compound, symmetry, system, theory, remark, result, experiment
B2 NiAl, "Pm-3m, No. 221", "neutral Ni-site vacancy (V_Ni), nickel-rich environment", r²SCAN, -, formation enthalpy 1.04 eV, -
orthorhombic perovskite SrSnO3, "Pnma, No. 62", "Sr-site vacancy (V_Sr), optimal growth conditions for forming the defect", r2SCAN with HSE06 band edges, -, defect formation energy at the valence band maximum (q = +4) 4.07 eV; defect formation energy at the valence band maximum (q = +2) 3.33 eV; defect formation energy at the valence band maximum (q = +1) 3.94 eV; defect formation energy at the valence band maximum (q = -1) 5.26 eV; defect formation energy at the valence band maximum (q = -2) 6.59 eV, -
LaAuSe2, Pbcm, "(110) surface, ending in 2 Se over LaSe, from the bulk band edges", HSE06, -, CBM depth below vacuum 3.68 eV, -
PdSe, "P42/mbc, No. 135", "substitutional F impurity at the Se site (F_Se), 8g site at (0.4, 0.9, 0.25)", r2SCAN with HSE06 band edges, further charges may be stable, charge-state transition level (0/1+) referenced to the VBM 0.91 eV; charge-state transition level (0/1+) under the CBM 0.01 eV, -
wurtzite AlN, -, Y–Hf complex (Y_Al–Hf_Al), r²SCAN, -, lowest energy found relative to the nearest-neighbour configuration for defects 4.37 Å apart in charge state +1 0.00 eV, -
wurtzite GaAs, "P63mc, No. 186", "As antisite on the Ga site (As_Ga), optimal growth conditions for forming the defect", r2SCAN with HSE06 band edges, further charges may be stable, defect formation energy at the valence band maximum (q = +2) 0.77 eV; defect formation energy at the valence band maximum (q = +1) 0.96 eV; defect formation energy at the valence band maximum (q = 0) 1.56 eV, -
ZnSiF6, P-31c, "neutral Si vacancy, Si-rich", r²SCAN, -, formation energy of the unrelaxed defect 21.11 eV; net magnetic moment change Δμ 2 μB, -
Ba2Si3O8, "P21, No. 4", -, r²SCAN, -, average volume per atom 15.7 Å³ per atom, volume = 15.67 Å³/atom (diffraction)
IrSiTe(100), "P21/c, No. 14", "outermost layer Te, subsurface Ir, from the bulk band edges", r²SCAN, -, CBM depth below vacuum 4.16 eV, -
NaCaSiO3(OH), "P21, No. 4", substitutional Al impurity at the Si site (Al_Si), r2SCAN with HSE06 band edges, further charges may be stable, number of unpaired electrons (q = 0) 1; number of unpaired electrons (q = -1) 0.00, -
DyPS4, "I41/acd, No. 142", Dy interstitial (Dy_i), HSE06, 4f levels left out, charge-state transition level (1+/3+) referenced to the VBM 1.84 eV; charge-state transition level (1+/3+) under the CBM 1.37 eV, -
MgZr6N(031), "P-1, No. 2", "outermost layer 3 Zr, subsurface MgN", r²SCAN, -, E_vac − E_F 3.16 eV, -
zircon-type ScAsO4, I41/amd, Mg on Sc's site, r2SCAN with HSE06 band edges, -, emission linewidth at room temperature for electron capture by the 0 charge state 0.75 eV, -
CsHSO4(100), "P21/c, No. 14", "outermost layer O, subsurface H, from the bulk band edges", HSE06, -, CBM depth below vacuum 0.88 eV, -
Ta0.75Hf0.25B2, "P6/mmm, No. 191", random-alloy phase, r²SCAN, -, ⟨d_NN(Ta–B)⟩ 2.45 Å; ⟨d_NN(Hf–B)⟩ 2.46 Å, -
Y2V2O7(010), "P-1, No. 2", "outermost layer O, subsurface O and YV", r2SCAN+U, -, average surface stress (f_xx + f_yy)/2 (positive in tension) 0.1 N/m, -
Ag2CdSnS4, "I-42m, No. 121", "substitutional Dy impurity at the Cd site (Dy_Cd), optimal growth conditions for forming the defect", r2SCAN+rVV10 with HSE06 band edges, -, energy of defect formation with the Fermi level at the gap centre 1.06 eV, -
Na8Ga2O7, P21/c, "Mg on Ga's site, site 4e at 0.19 0.72 0.15", HSE06, further charges may be stable, charge-state transition level (0/1+) referenced to the VBM 0.92 eV; charge-state transition level (0/1+) under the CBM 3.06 eV; charge-state transition level (1−/0) referenced to the VBM 1.20 eV; charge-state transition level (1−/0) under the CBM 2.77 eV, -
Pb2ZrTiO6(110), "P4mm, No. 99", "outermost layer half a plane of Pb2O2, subsurface ZrTiO4, from the bulk band edges", r²SCAN, -, CBM depth below vacuum 3.01 eV, -
Cd2ZrF8·6H2O, "C2/c, No. 15", -, HSE06, -, computed monolayer band gap 6.96 eV, -
BaBiSe2F, P4/nmm, "F vacancy, in the growth that favours it most", r2SCAN+rVV10 with HSE06 band edges, "By its imaginary polar vibration the perfect crystal would distort at 0 K, and these numbers are for the undistorted form", defect formation energy at the valence band maximum (q = +1) -0.74 eV; defect formation energy at the valence band maximum (q = 0) 0.30 eV, -
Ti2VAl3(010), "Cmmm, No. 65", "outermost layer TiAl, subsurface VAl", r²SCAN, -, E_vac − E_F 4.15 eV, -
BaGa2O3S(110), "Imm2, No. 44", "outermost layer O, subsurface O and BaGa2, from the bulk band edges", r²SCAN, -, CBM depth below vacuum 3.10 eV, -
BaMnB2O5, P21/c, "(100) surface, ending in O over Ba, from the bulk band edges", r2SCAN+U, -, ionisation energy 3.28 eV, -
Sr4ZrTi3O12, P4/mmm, "(001) surface, ending in TiO2 over SrO and ZrO2, from the bulk band edges", HSE06, -, ionisation energy 6.98 eV, -
bixbyite In2O3, Ia-3, C on O's site next to Mo on In's site, r²SCAN, a level of C_O–Mo_In may be missing, complex binding energy for (C_O–Mo_In)^{•••} formed from C_O^{••} + Mo_In^{•} (> 0 is attractive) 0.98 eV, -
Sr2CaO3, "P-3m1, No. 164", Ca-site vacancy (V_Ca), r2SCAN with HSE06 band edges, -, ZPL energy for electron capture by the -1 charge state 3.44 eV; relaxation energy for electron capture in charge state -1 0.92 eV; mean phonon energy ħω for electron capture at q = -1 43 meV; lower bound on the Huang–Rhys factor S for electron capture in charge state -1 21.6; classical activation energy for non-radiative electron capture by a centre of charge -1 1.73 eV; emission peak energy for radiative electron capture in charge state -1 2.52 eV, -
Y4Ga2O9, P21/c, "Cr on Ga's site, site 4e at 0.45 0.17 0.12", r2SCAN with HSE06 band edges, -, charge-state transition level (1−/0) referenced to the VBM 4.29 eV; charge-state transition level (1−/0) under the CBM 1.04 eV; charge-state transition level (2−/1−) referenced to the VBM 4.30 eV; charge-state transition level (2−/1−) under the CBM 1.04 eV; charge-state transition level (3−/2−) referenced to the VBM 5.00 eV; charge-state transition level (3−/2−) under the CBM 0.34 eV, -
YNiGa2(021), "Cmcm, No. 63", "outermost layer Y, subsurface Ga", r²SCAN, -, outward relaxation of surface Y atoms relative to the slab center -0.10 Å, -
Ag3InBr8, C2/m, -, r2SCAN+rVV10, -, nearest-neighbour bond length d(Ag–Br) 2.62 Å; nearest-neighbour bond length d(In–Br) 2.66 Å, -
Mg2HgZnSe4, "I-42m, No. 121", substitutional Li impurity at the Hg site (Li_Hg), r2SCAN+rVV10 with HSE06 band edges, further charges may be stable, charge-state transition level (1−/0) referenced to the VBM 0.40 eV; charge-state transition level (1−/0) under the CBM 1.73 eV, -
2H-SnS2, "P-3m1, No. 164", "substitutional Cl impurity at the S site (Cl_S), optimal growth conditions for forming the defect", r2SCAN+rVV10 with HSE06 band edges, further charges may be stable, defect formation energy at the valence band maximum (q = +1) -1.15 eV; defect formation energy at the valence band maximum (q = -1) 3.27 eV, -